Calculated properties

formula & symmetry & case & functional & theoretical bandgap energy [eV] & measured \\
\hline
rhombohedral BN & - & - & HSE06 hybrid DFT & 5.38 & optical gap 5.95 eV (3-layer polytype, 8 K, micro-photoluminescence) \\
orthorhombic HgMgSe$_2$ & Pmc2$_1$, orthorhombic & +2.4% biaxial strain in the (001) plane & HSE06 hybrid DFT & 1.48 & - \\
monoclinic Y$_3$GeTe$_2$ & C2/m, monoclinic & - & r2SCAN meta-GGA & 0.00 & - \\
LiZrPtGa & F-43m & - & DD-r2SCANH & 1.83 & - \\